DFT results

Formula; Symmetry; System; Theory; Theoretical Eg^dir [eV]; experiment
W4S7Se; P3m1; -; HSE06@PBE; 1.902; -
W2Se3Te; P3m1; at 4 GPa; GW (G0W0 from PBEsol); 1.604; -
PbO; P4/nmm; -; HSE06+SOC; 3.029; smallest direct gap 2.84 eV (300 K, optical absorption)
Ba2LiScO4; P4/mmm; +1% biaxial strain in the (001) plane, other dimensions held; HSE06; 3.160; -
CdSnS2; R3m; +1.5% uniaxial strain along [1-100], other dimensions held; r2SCAN+rVV10; 0.953; -
Sr2PbTi3O9; P4/mmm; +1% biaxial strain in the (001) plane; PBE; 2.125; -
ZnSiN2; P3m1; +2.4% biaxial strain in the (0001) plane, other dimensions held; GW (G0W0 from PBE); 1.429; -
Zn2SSe; P3m1; -3.6% biaxial strain in the (0001) plane; PBEsol; 1.361; -